Computed values

| compound | space group | system | observed | theory | remark | volume per atom [Å3/atom] |
|---|---|---|---|---|---|---|
| In₃Al₄AsBi₆ | R3m | uniaxial [0001] strain of +1.6% | - | GGA-PBEsol | - | 33.4 |
| α-Zn3P2 | P42/nmc | -3% biaxial strain in the (001) plane | unstrained Zn3P2 (P42/nmc): volume = 18.59 Å³/atom (diffraction) | GGA-PBEsol | - | 17.4 |
| Y3ScO6 | R3 | - | - | HSE06 | - | 13.7 |
| Ni3Pb4 | C2/m | - | - | N12 | - | 19.7 |
| AgAu2PSe4 | I-42m | - | - | PET-MAD-S 1.6+D3(BJ) (machine-learned potential) | - | 24.1 |
| C20H14N2S6 | P21/c | at 3 GPa | C20H14N2S6 (P21/c) at ambient pressure: volume = 12.11 Å³/atom (271 K, diffraction) | rVV10 | doubtful: the cell isn't fully relaxed | 10.2 |
| Ir₇Pd₂ | P6̄2m | - | - | r²SCAN | - | 14.5 |
| WAu₅ | P6̄2m | biaxial ε_∥ = +1.2%, (0001) plane | - | EAM (force field) | - | 17.5 |
| Cu₄CdSn | C2/m | - | - | r²SCAN | - | 14.8 |
| fcc Rn | - | - | - | rVV10 | - | 59.7 |
| Sr₂ZnPBi | Cmc2₁ | at 4 GPa | - | SOGGA11 | - | 28.2 |
| PdPt3Si8 | Pm-3m | - | - | SevenNet-l3i5 (machine-learned potential) | - | 16.1 |
| CoPt₆In | P4/mmm | - | - | GGA-PBEsol | not the ground state | 15.0 |
| MgNi₄Ga₃ | R3̄m | at 4 GPa | - | r²SCAN | - | 11.9 |
| As₂TeSeBr₂ | Pm | ordered, space group Pm, 62% unlike pairs | - | LDA | - | 27.1 |
| Ga₃NAs₂ | I4̄m2 | biaxial ε_∥ = -0.8%, (001) plane | - | LDA | - | 18.0 |